- Ca2ZnN2 (I4/mmm): an optimally tuned hybrid with spin-orbit coupling calculated band gap 1.83 eV; vs measured: band gap = 1.6 eV (crystalline Ca2ZnN2, powder)
- rhombohedral rubidium hexahydroxostannate (R-3): DD-r2SCANH with spin-orbit coupling calculated band gap 7.99 eV
- YbF2 (P42/mnm): HSE06 calculated band gap 1.41 eV
- orthorhombic K3Sc(BO3)2 (Pnnm): r2SCAN0 calculated band gap 5.99 eV
- trigonal langasite (P3): r2SCANh calculated band gap 5.40 eV
- ZnIn2Te4 (P2/m): HSE06 calculated band gap 1.08 eV; vs measured: ZnIn2Te4 (I-4): band gap = 1.4 eV (roughly, a direct gap, at an unstated temperature, by optical absorption)
- tetragonal BiAlTeCl4 (I-4): HSE06 calculated band gap 2.83 eV
- trirutile magnesium bismuthate: HSE06 calculated band gap 1.21 eV; vs measured: band gap = 1.8 eV (powder, optical band gap)
- Ca3Si3O8(OH)2 (P-1): HSE06 calculated band gap 6.63 eV
- cubic Hf2CoIn (Fm-3m): r2SCAN calculated band gap 0.00 eV
- orthorhombic La2Al4O9 (Pbam): DD-r2SCANH with spin-orbit coupling calculated band gap 6.68 eV
- orthorhombic NaLi6Cu6 (Immm): r2SCAN+rVV10 calculated band gap 0.00 eV
- orthorhombic CdZn4Se4S (Imm2): HSE06 calculated band gap 2.24 eV
- monoclinic Hg2Ge2AsP3 (C2): HSE06+D3 calculated band gap 0.79 eV
- cubic GdRuGa3 (Pm-3m): r2SCAN+rVV10 calculated band gap 0.00 eV
- rhombohedral AuSiP (R3m): G0W0 with spin-orbit coupling calculated band gap 1.37 eV